Crystal & Symmetry & Case & Method & Remark & Electron affinity (EA) [eV] & expt. \\
\hline
Ag$_{2}$S (silver sulfide) & #63 & (010) surface, 3.7 Å film & PBE & - & 3.63 & Ag2S (P21/c): electron affinity = 3.66 eV \\
YScN$_{2}$ (yttrium scandium nitride) & #123 & (110) surface, 7.0 Å film & PBE & - & 2.98 & - \\
ordered Hf$_{0.75}$Zr$_{0.25}$S$_{0.5}$SeTe$_{0.5}$ & - & two-dimensional (2D) nanosheet & rev-vdW-DF2 & doubtful & 4.94 & - \\
InGaAlAs3 & P3m1 & (11-20) surface, 4.1 Å film & PBE+D3(BJ) & - & 3.62 & - \\
ordered Hg$_{0.5}$Cd$_{0.5}$S$_{0.5}$Te$_{0.5}$ (11$\bar{2}$0) & #160 & 8.9 Å film & r2SCAN & - & 4.16 & - \\
HfO$_{2}$ (hafnium oxide) & - & thin film exposing the (010) face, about 8 Å thick & PBEsol & - & 1.76 & - \\
SnSi$_{2}$Ge$_{3}$ (11$\bar{2}$0) & #156 & 8.0 Å film, hydrogen-capped & HSE06 & - & 3.12 & - \\
SnPt$_{2}$SSe$_{5}$ & #8 & two-dimensional (2D) nanosheet, 2 layers & PBE+D3(BJ) & doubtful & 4.82 & - \\
m-ZrO$_{2}$ (001) & - & 10.4 Å film & revPBE & - & 3.22 & ZrO2 (phase not stated): electron affinity = 2.5 eV \\
PbGeO$_{2}$ & #7 & two-dimensional (2D) nanosheet, 2 layers & r²SCAN+rVV10 & - & 2.47 & - \\
cuprite (Cu$_{2}$O) & - & (111) surface, 9.8 Å film & r2SCAN & - & 4.15 & Cu2O (cuprite, Pn-3m): electron affinity = 3.2 eV \\
ordered ZrNCl$_{0.75}$I$_{0.125}$Br$_{0.125}$ & - & two-dimensional (2D) nanosheet & PBE & doubtful & 4.72 & - \\
GaAlBAs$_{3}$ (11$\bar{2}$0) & #156 & 5.8 Å film & PBE & - & 4.18 & - \\
GaPO4 & C2221 & (110) surface, 9.7 Å film & LDA & - & 4.41 & - \\
In$_{2}$AlPAs$_{2}$ (010) & #8 & 6.3 Å film & LDA & - & 4.78 & - \\
CsBrF$_{6}$ (11$\bar{2}$0) & #148 & 8.0 Å film & PBEsol & - & 4.45 & - \\
ordered Ga$_{0.5}$Al$_{0.5}$As$_{0.5}$Sb$_{0.5}$ (11$\bar{2}$0) & #156 & 4.2 Å film & HSE06 & - & 3.57 & - \\
MgI$_{2}$ (magnesium iodide) & - & two-dimensional (2D) nanosheet & HSE06+D3(BJ) & - & 2.51 & - \\
K4NaCl5 & Immm & (010) surface, 9.2 Å film & LDA & - & 1.70 & - \\
Sn$_{2}$ZnO$_{3}$ (tin zinc oxide) & - & two-dimensional (2D) nanosheet & PBE & - & 2.87 & - \\
ordered Si$_{0.5}$Ge$_{0.5}$ (11$\bar{2}$0) & #156 & 6.0 Å film, hydrogen-capped & r2SCAN & - & 3.08 & - \\
Ga2BSbAs2 & P3m1 & (11-20) surface, 9.7 Å film & r2SCAN & - & 4.15 & - \\
wurtzite AlP & P63mc & (10-10) surface, 13.4 Å film & HSE06@PBE & - & 3.67 & - \\
InBP$_{2}$ (11$\bar{2}$0) & #160 & 7.4 Å film & PBE & - & 4.38 & - \\